{"compound": "Sc3Zr2TiCo6", "space_group": "Cmmm", "system": "+1.2% biaxial strain in the (001) plane", "method": "r2SCAN", "remark": "doubtful: two programs disagree under PBEsol", "strain along the (001) plane normal [%]": -0.652}
{"compound": "Zn₃CdMg₂S₆", "space_group": "P3m1", "method": "MACE-MPA-0+D3(BJ) (machine-learned potential)", "remark": "without LO-TO splitting", "top zone-centre optical mode [cm^-1]": 382}
{"compound": "ordered Sn₀.₁₂₅Ge₀.₇₅Si₀.₁₂₅", "space_group": "P3m1", "system": "under 0.5 GPa", "method": "PET-MAD-S 1.6 (machine-learned potential)", "wavenumber of the lowest-lying optical phonon at the Brillouin zone centre (negative if imaginary) [cm^-1]": 42.47}
{"compound": "ZnPb4Se2Te3", "space_group": "I-4m2", "method": "r2SCAN", "density [g/cm³]": 5.935, "nearest-neighbor distance averaged over all atoms [Å]": 2.898, "unit-cell edge length a [Å]": 4.681, "c-axis lattice parameter [Å]": 36.65, "average distance from the Pb site to its 4 nearest neighbors [Å]": 3.047}
{"compound": "1T-PdTe₂", "method": "rev-vdW-DF2", "remark": "without LO-TO splitting", "top zone-centre optical mode [cm^-1]": 178}
{"compound": "SrH₂PbO₂BrCl", "space_group": "Cm", "method": "MS0", "theoretical band-gap energy [eV]": 3.69}
{"compound": "Au₂AsPSe₈", "space_group": "P1", "method": "LDA", "E_form [eV atom⁻¹]": 0.05}
{"compound": "La3Ni2Au", "space_group": "P4/mmm", "system": "on the lattice of Y3Ni2Au", "method": "PBEsol", "DOS near E_F (about ±0.2 eV) [states/eV per atom]": 1.002}
{"compound": "zinc blende CdSe", "space_group": "F4̄3m", "method": "HSE06", "theoretical minimum direct band gap [eV]": 1.478, "experiment": "band gap = 1.7 eV (sphalerite, 300 K, direct)"}
{"compound": "Zr₂La₂O₅Se₂", "space_group": "I4/mmm", "system": "under 6 GPa", "method": "r2SCAN", "remark": "without LO-TO splitting", "top zone-centre optical mode [cm^-1]": 874}
{"compound": "RbInS2", "space_group": "I4/mcm", "method": "PBEsol", "volume per atom [Å³ per atom]": 26.6, "experiment": "RbInS2 (C2/c): volume = 29.33 Å³/atom (diffraction)"}
{"compound": "Zn₂CaPCl₃", "space_group": "Pm", "system": "same cell size and shape as CaZn₂PBr₃", "method": "r2SCAN", "remark": "without LO-TO splitting", "top zone-centre optical mode [cm^-1]": 386}
{"compound": "Co₅Cr", "space_group": "Cmmm", "method": "r2SCAN", "DOS near E_F (about ±0.2 eV) [states/eV per atom]": 0.891, "spin polarisation near the Fermi level [%]": -1.63, "maximum local spin moment [μB]": 2.070}
{"compound": "ordered In₀.₂₅Ga₀.₇₅Sb", "space_group": "Pmm2", "method": "SevenNet-0 (machine-learned potential)", "volume per atom [Å³ per atom]": 31.6}
{"compound": "ZnAgCu₂", "space_group": "P4/mmm", "method": "MACE-MPA-0 (machine-learned potential)", "volume per atom [Å³ per atom]": 14.1}
{"compound": "Ta2Ti3Mn", "space_group": "R-3m", "method": "r2SCAN", "wavenumber of the lowest-lying optical phonon at the Brillouin zone centre (negative if imaginary) [cm^-1]": 119.4}